compound & space group & system & functional & atomic volume [A^3/atom] & measured \\
\hline
Na$_{3}$PS$_{4}$ & P$\bar{4}$2$_{1}$c & 3 GPa & PET-OMat-S (machine-learned potential) & 19.8 & Na3PS4 (P-421c) at ambient pressure: volume = 21.44 Å³/atom (300 K, diffraction) \\